Simulation summary

PBEsol+SOC gives Au1 C1 N1 O1 (Cmcm) a computed smallest direct gap of 1.462 eV.
r2SCAN gives In1 Lu1 Zn1 (P-62m) a second-order elastic constant C44 of 61.24 GPa, a Poisson's ratio (Voigt–Reuss–Hill average) of 0.226, a longitudinal acoustic velocity (polycrystalline average) of 3.985 km/s, a transverse wave speed c_T in a polycrystalline solid of 2.372 km/s and a Debye characteristic temperature from elastic data of 283.2 K.
PET-OMat-S (machine-learned potential) gives NaAuBaTeSe (P2) a heat of formation of -1.12 eV/atom.
HSE06 gives Ag1 Se1 Tl1 (Pnma) (-0.8% biaxial strain parallel to (010)) a V/N of 24.9 A^3/atom. In experiments on unstrained Ag1 Se1 Tl1 (Pnma), the volume is 25.11 Å³/atom (diffraction).
PBEsol gives As2 Ca1 Pd2 (I4/mmm) a computed VBM–CBM gap of 0.00 eV. As measured, it has a band gap of 0 eV (a metal, no gap).
r2SCAN predicts that Au1 F1 S1 Sr1 (P4/nmm) has a lowest q = 0 optical phonon frequency ν_opt (minus sign if imaginary) of -129.6 cm^-1.
PBEsol predicts that MnPd2 (Immm) (remark: not the ground state) has a computed VBM–CBM gap of 0.00 eV.
HSE06 gives 211 MAX phase Ta2AlC (-2% biaxial strain parallel to (11-20)) a lowest q = 0 optical phonon frequency ν_opt (minus sign if imaginary) of 70.45 cm^-1.
r2SCAN-L predicts that Be1 Mg6 Se3 Te4 (R3m) has a direction-averaged hole mass m_h (harmonic mean) of 0.615 mₑ.
TASK predicts that LuHfSbO6 (P312) has an effective mass of electrons of 0.56 mₑ.
PBEsol predicts that Au2 Mg3 Pt1 (P4/mmm) has a c-axis resistivity–mean free path product of 12.25 10⁻¹⁶ Ω m².
PBEsol predicts that Cd1 Se1 Te3 Zn3 (R3m) has an effective mass of electrons of 0.08 mₑ.
LDA gives ordered Si0.5Ge0.5 (P3m1) a computed VBM–CBM gap of 0.38 eV. When Si0.5Ge0.5 (alloy, amorphous) is measured, the optical gap is 1.43 eV (film, hydrogenated a-Si,Ge:H, about 50 at.% Ge, magnetron sputtered, Tauc plot).
PBEsol predicts that ZrRuAl2 (Cmcm) has a V/N of 16.7 A^3/atom.
HSE06 predicts that Ag3 Mg1 (P63/mmc) (using the PdAg3 cell parameters) has a near-Fermi-level density of states (DOS, window half-width ≈ 0.2 eV) of 0.186 states/eV per atom.
r2SCAN gives As5 In6 Sb1 (Cm) a mean In–neighbor distance (4 nearest neighbors) of 2.733 Å.
r2SCAN-L predicts that ZrNiSi2 (P4/nmm) (on the lattice of TiNiSi2) has a near-Fermi-level density of states (DOS, window half-width ≈ 0.2 eV) of 0.579 states/eV per atom.
PBEsol predicts that Al4 Sc3 Sn4 Y1 (Cm) (remark: without LO-TO splitting) has an ω_max(Γ) of 287 cm^-1.
rVV10 gives h-boron nitride (P63/mmc) (sheared by +4.5% between the [11-20] and [1-100] axes) a lowest q = 0 optical phonon frequency ν_opt (minus sign if imaginary) of 46.80 cm^-1.
r2SCAN+D3(BJ) gives MoSTe (R3m) (-1% biaxial strain in the (0001) plane) a V/N of 20.8 A^3/atom.
r2SCAN+SOC predicts that Al3 Hf2 W1 (R-3m) has a V/N of 17.4 A^3/atom.
HSE06 predicts that As1 La2 O2 P1 Pd2 (P4mm) has a V/N of 18.2 A^3/atom.
GFN1-xTB (tight binding) gives alpha-elemental tin a V/N of 34.4 A^3/atom. As measured, Sn (Fd-3m) has a volume of 34.19 Å³/atom (diffraction).
r2SCAN gives Al3 As1 Sb2 (I-4m2) (uniaxially strained by +1.5% along [001]) a strain averaged over the two transverse directions of -0.468 %.